formula & symmetry & system & theory & result & experiment \\
\hline
TaNbVN3 & P3m1 & +0.5% biaxial strain in the (0001) plane & HSE06 & DOS near E$_{F}$ (about ±0.2 eV) 0.029 states/eV per atom & - \\
TiNi$_{4}$Au intermetallic & No. 216 & at 2.5 GPa & LDA & DOS near E$_{F}$ (about ±0.2 eV) 0.650 states/eV per atom & - \\
LaLuCu$_{2}$Ni$_{2}$ intermetallic & No. 164 & - & revTPSS & DOS near E$_{F}$ (about ±0.2 eV) 0.613 states/eV per atom & - \\
Hf$_{4}$Mo$_{3}$ intermetallic & No. 166 & - & PBEsol & DOS near E$_{F}$ (about ±0.2 eV) 1.317 states/eV per atom; modulus of rigidity (Hill average) 32.82 GPa; aggregate Young's modulus Y (VRH) 91.82 GPa; elastic stiffness constant C$_{11}$ 210.2 GPa; elastic stiffness constant C$_{12}$ 165.9 GPa; elastic stiffness constant C$_{13}$ 121.4 GPa & - \\
Rh6PdCu & C2/m & - & PBEsol & DOS near E$_{F}$ (about ±0.2 eV) 1.341 states/eV per atom & - \\
CuMo8 & I4/mmm & +0.5% uniaxial strain along [110] & LDA & DOS near E$_{F}$ (about ±0.2 eV) 0.797 states/eV per atom & - \\
SrRuAl$_{2}$ intermetallic & No. 63 & - & HSE06 & DOS near E$_{F}$ (about ±0.2 eV) 0.609 states/eV per atom & - \\
V4N & Pm-3m & on the lattice of Mn4N & WC & DOS near E$_{F}$ (about ±0.2 eV) 1.040 states/eV per atom & - \\
B19 AuTi & - & +1.5% uniaxial strain along [010], other dimensions held & PBEsol & DOS near E$_{F}$ (about ±0.2 eV) 0.986 states/eV per atom; ⟨v$_{F}$⟩ 3.024 10⁵ m/s; DOS spin polarization near E$_{F}$ 10.21 %; maximum site-projected spin moment 0.461 μB; energy difference ΔE with respect to the unstrained lattice 1.843 meV/atom; σ (uniaxial, tension positive) 2.443 GPa & unstrained AuTi (orthorhombic Pmma): ordered moment = 0.15 μB (for Ti, neutron diffraction) \\
ordered Zr$_{0.5}$Ti$_{0.5}$N & No. 12 & - & r2SCAN & DOS near E$_{F}$ (about ±0.2 eV) 0.400 states/eV per atom & - \\
gold tin indium antimonide AuSn$_{4}$InSb$_{4}$ & No. 3 & at 6 GPa & MGGAC & DOS near E$_{F}$ (about ±0.2 eV) 0.435 states/eV per atom & - \\
TiZnSn intermetallic & No. 194 & on the lattice of TiZnAl & HSE06 & DOS near E$_{F}$ (about ±0.2 eV) 0.750 states/eV per atom; elastic stiffness constant C$_{11}$ 91.55 GPa; elastic stiffness constant C$_{12}$ 376.8 GPa; elastic stiffness constant C$_{13}$ 141.8 GPa; elastic stiffness constant C$_{33}$ 231.5 GPa; elastic stiffness constant C$_{44}$ 81.87 GPa & - \\